DFT results

[DFT-PBE] LiCuF2 in P63/mmc, no. 194: electron effective mass m* = 0.87 m₀
[AM05] Hf4CN in I-4m2: mean atomic volume = 16 Å^3/atom
[DFT (LDA)] Pt: mean atomic volume = 15 Å^3/atom; vs experiment: volume = 15.09 Å³/atom (diffraction)
[DFT (LDA)] PbGeSe2Te, sheet, two layers, turned 180°, Se over Te: theoretical bandgap = 0.0 eV
[HSE06@PBE] MoSe2, free-standing 2D crystal, two layers, turned 180°, Se over Mo: theoretical minimum direct band gap = 2.011 eV
[DFT-PBEsol] IrCo2Pt in C2/m, no. 12: formation energy from the elements = 0.0 eV atom⁻¹
[PBE+D3(BJ)] In2SeS, sheet, two layers, turned 180°, S over Se (remark: doubtful): E_vac − E_VBM = 5.7 eV
[AM05] PtAu in P-6m2, no. 187 (remark: doubtful: it includes the strain energy of another functional's geometry): formation energy from the elements = 0.1 eV atom⁻¹